DFT results

With HSE06, we obtain for Pb2YSbO6 [Fm-3m] (on the lattice of Ba2YSbO6) a mean nearest-neighbour (NN) spacing of 2.207 angstrom and an average Pb-site bond length (12 nearest neighbors) of 2.977 angstrom.
With r²SCAN, we obtain for Na5H4F [R-3m] (-1% biaxial strain in the (0001) plane) a hole conductivity effective mass (directional harmonic mean) of 2.288 m0, a strain energy E<sub>s</sub> of 0.553 meV atom⁻¹ and an average in-plane stress (tensile positive) of -0.696 GPa.
Calculations on VSn<sub>2</sub>PtS<sub>8</sub> [P2/m] (uniaxially strained by -3.6% along [100], zero transverse strain) with vdW-DF-cx yield a magnetization M of 0.08 μB per atom.
With GGA-PBEsol, we obtain for LaGa<sub>2</sub> [P6/mmm] (-3.6% equibiaxial strain in (11-20), other strain components zero) a mean nearest-neighbour (NN) spacing of 2.666 angstrom, a d<sub>min</sub>(Ga–first shell) of 2.410 angstrom and a d<sub>max</sub> from Ga to its first coordination shell of 2.449 angstrom.
Calculations on Sr<sub>2</sub>LuInTe<sub>4</sub> [Imma] (C2/m ordered phase, 62% dissimilar pairs) with PET-OMat-S (machine-learned potential) yield a K<sub>0</sub> of 33 GPa.
With r²SCAN, we obtain for Na6SnS4 [P63mc] a calculated E<sub>g</sub> of 1.49 eV.
With r²SCAN, we obtain for Pb<sub>2</sub>Hg<sub>3</sub>S<sub>2</sub>Te<sub>3</sub> [Imm2] (P = 6 GPa) a density of states within about 0.2 eV of the Fermi energy of 0.254 states/eV per atom.
With GGA-PBEsol, we obtain for Ti<sub>2</sub>V<sub>2</sub>CN<sub>3</sub> [Cmmm] (+2.4% uniaxial strain parallel to [001]) a mean atomic volume of 9.2 Å³/atom.
With PBEsol+SOC, we obtain for Mn<sub>2</sub>RuGa [P4/mmm] (P = 8 GPa) a density of states within about 0.4 eV of the Fermi energy of 0.727 states/eV per atom, a maximum local spin moment of 2.918 μB and a maximum absolute local orbital moment of 0.021 μB.
Calculations on TiSe [P-6m2] with PBEsol+DMFT yield a calculated E<sub>g</sub> of 0.00 eV.
With MACE-MPA-0+D3(BJ) (machine-learned potential), we obtain for Al7P5As2 [I-4m2] (remark: without LO-TO splitting) a highest-frequency Γ mode without LO–TO splitting of 457 cm-1.
With PET-OMAD-S (machine-learned potential), we obtain for HfRhGe [Pnma] a Hill shear modulus of 69.26 GPa, an E<sub>VRH</sub> of 182.7 GPa, an isotropic Poisson ratio (VRH) of 0.319, a longitudinal wave velocity of the polycrystalline aggregate of 4.625 km s⁻¹, a transverse sound velocity v<sub>t</sub> of the polycrystalline aggregate of 2.384 km s⁻¹ and a Debye characteristic temperature from elastic data of 314.9 K. In experiments on HfRhGe (P-62m), the Debye temperature is 310 K (single crystal, calorimetric, low-temperature specific heat in 1 T).
Calculations on InAl<sub>4</sub>P<sub>4</sub>Sb [R3m] (biaxial ε<sub>∥</sub> = +2%, (0001) plane) with HSE06 yield a mean atomic volume of 23.8 Å³/atom.
Calculations on NbPd<sub>2</sub>Al [P4/mmm] with PET-OMat-S (machine-learned potential) yield a Hill shear modulus of 74.64 GPa, an E<sub>VRH</sub> of 195.0 GPa, an elastic stiffness constant C<sub>11</sub> of 262.1 GPa, an elastic stiffness constant C<sub>12</sub> of 107.7 GPa, an elastic stiffness constant C<sub>13</sub> of 134.9 GPa and an elastic stiffness constant C<sub>33</sub> of 231.0 GPa.
Calculations on PbSnZn2Te4 [R3m] with r²SCAN yield a mean atomic volume of 28.2 Å³/atom.
Calculations on CO<sub>2</sub> (carbon dioxide) [P4<sub>2</sub>/mnm] with LDA (remark: without LO-TO splitting) yield a highest-frequency Γ mode without LO–TO splitting of 2386 cm-1. Measurements on CO2 (alpha-CO2 (cubic), Pa-3) find a highest zone-centre phonon of 2344 cm⁻¹ (film, 65 K, infrared transmission spectroscopy).
With GW (G0W0 from r²SCAN), we obtain for SbAlCl<sub>6</sub> [C2/m] (biaxial ε<sub>∥</sub> = -1%, (010) plane) a calculated minimum direct band gap of 6.106 eV.
Calculations on Pd<sub>2</sub>B [P6<sub>3</sub>/mmc] with r²SCAN yield a density ρ of 9.937 g cm⁻³, a mean nearest-neighbour (NN) spacing of 2.165 angstrom, a unit-cell parameter a of 2.907 angstrom, a c lattice constant of 10.21 angstrom and an average Pd-site bond length (3 nearest neighbors) of 2.165 angstrom. When Pd2B (anti-CaCl2 type, Pnnm) is measured, the density is 9.93 g/cm³ (calculated from lattice constants, X-ray).
Calculations on Sr<sub>2</sub>TiCrO<sub>6</sub> [P1] with PBE+U yield a calculated band gap on the k-point mesh, which may exceed the true gap (0 if below 0.1 eV) of 0.12 eV.
With r²SCAN, we obtain for Mn2RuAuSb2 [P-4m2] (+2% uniaxial strain along [110]) a density of states within about 0.2 eV of the Fermi energy of 0.527 states/eV per atom, a spin polarization near the Fermi level of 17.33 %, a maximum local spin moment of 4.062 μB, a strain energy E<sub>s</sub> of 1.464 meV atom⁻¹ and a longitudinal stress in uniaxial tension (+) or compression (−) of 1.198 GPa.
Calculations on VW<sub>2</sub>MoSe<sub>8</sub> [Imm2] with rev-vdW-DF2 yield a mean atomic volume of 20.3 Å³/atom.
Calculations on Mn<sub>2</sub>Pd<sub>3</sub>Ni [C2/m] with PET-OMat-S (machine-learned potential) yield a mean atomic volume of 14.3 Å³/atom.
Calculations on La<sub>5</sub>InSe<sub>4</sub> [I4/m] (uniaxially strained by +2% along [110], zero transverse strain) with GGA-PBEsol yield a density of states within about 0.2 eV of the Fermi energy of 0.494 states/eV per atom, a strain energy E<sub>s</sub> of 4.316 meV atom⁻¹ and a longitudinal stress in uniaxial tension (+) or compression (−) of 2.405 GPa.
With PET-OMat-S (machine-learned potential), we obtain for Nb<sub>3</sub>TeSe<sub>5</sub> [Cm] (remark: doubtful: it includes the strain energy of another functional's geometry) a heat of formation of -0.75 eV atom⁻¹.